Calculated properties

Compound	Symmetry	Case	Theory	Remark	Result	measured
WMo4S10	Cm	+3% biaxial strain in the (100) plane	GFN1-xTB (tight binding)	-	directional harmonic mean hole mass ⟨1/mh*⟩⁻¹ 0.925 m₀; strain-induced change in total energy 10.35 meV/atom; mean in-plane stress σ∥ (positive = tensile) 3.004 GPa	-
sulphur (S)	Pm-3m	-	DFT (LDA)	-	near-Fermi-level density of states (DOS, window half-width ≈ 0.2 eV) 0.439 states/eV per atom; mean carrier speed at the Fermi energy 15.16 10⁵ m/s	-
β-silicon carbide	-	-	TPSS	-	formation enthalpy -0.37 eV per atom	formation enthalpy -65.3 kJ/mol (cubic, beta, 298.15 K)
Cd1 Pb1 S2	R3m	lattice parameters set to PbCdSe2 values	HSE06@PBE	-	calculated energy band gap 2.00 eV	-
Co1 Mn1 Te2	Pmma	-3% (001) biaxial strain	DFT-PBEsol	-	near-Fermi-level density of states (DOS, window half-width ≈ 0.2 eV) 0.796 states/eV per atom; spin polarization around the Fermi energy -1.34 %; maximum spin magnetic moment on a single atom 2.261 μB; mean in-plane stress σ∥ (positive = tensile) -5.394 GPa	-
Hf1 O8 Ti1 V2	P2	-	DFT-r2SCAN	doubtful: it includes the strain energy of another functional's geometry	formation enthalpy -3.08 eV per atom	-
Cu3 I2 O4 Sr2	I4/mmm	-	DFT-PBE	doubtful: it includes the strain energy of another functional's geometry	formation enthalpy -1.31 eV per atom	-
Bi1 K1 Nb2 O6	Fm-3m	-	LAK	-	near-Fermi-level density of states (DOS, window half-width ≈ 0.2 eV) 0.377 states/eV per atom	-
HfSSe	P3m1	-1.5% uniaxial strain along [0001]	GW (G₀W₀@PBE)	-	calculated direct gap Eg,dir 2.450 eV	-
Au1 Fe3 Ni8	Pmmm	-	DFT-PBE	doubtful	magnetic moment per atom 1.15 Bohr magnetons per atom	-
barium zincate (BaZnO2)	P3m1	0.5 GPa	HSE06@PBE	-	calculated direct gap Eg,dir 2.705 eV	-
O5 Ti1 W1	Amm2	under +4.5% shear between [100] and [010]	DFT-PBEsol	-	mean NN distance 1.884 Å; shortest bond length from W to its first coordination sphere 1.815 Å; longest W–X distance (X = first-shell neighbor) 2.001 Å	-
Al10 Nb1 W1	R-3	-1% uniaxial deformation along [0001]	DFT-r2SCAN	-	near-Fermi-level density of states (DOS, window half-width ≈ 0.4 eV) 0.192 states/eV per atom; strain-induced change in total energy 1.324 meV/atom; σ (uniaxial, tension positive) -2.759 GPa	-
bcc potassium metal	-	-	PET-OMat-S (machine-learned potential)	-	Hill-averaged shear modulus GH 1.68 GPa; Young's modulus (Voigt–Reuss–Hill average) 4.41 GPa; second-order elastic constant C11 5.25 GPa; second-order elastic constant C12 3.30 GPa; second-order elastic constant C44 2.41 GPa; ν_VRH 0.314	shear modulus 1.3 GPa (bcc), Young's modulus 3.6 GPa (bcc), C11 3.7 GPa (300 K), C12 3.14 GPa (cubic, single crystal, 295 K), C44 1.88 GPa (single crystal), Poisson's ratio 0.35 (bcc)
double perovskite barium yttrium ruthenate	-	-	DFT-PBE	-	magnetic moment per atom 0.30 Bohr magnetons per atom	-
hafnium orthosilicate (HfSiO4)	I-4m2	-	DFT-PBEsol	-	density 6.674 g/cm³; mean NN distance 1.829 Å; a-axis lattice constant 3.712 Å; lattice parameter c 9.773 Å; ⟨d⟩ from the Hf site to its 6 NNs 2.039 Å	HfSiO4 (hafnon, zircon type, I41/amd): density 7 g/cm³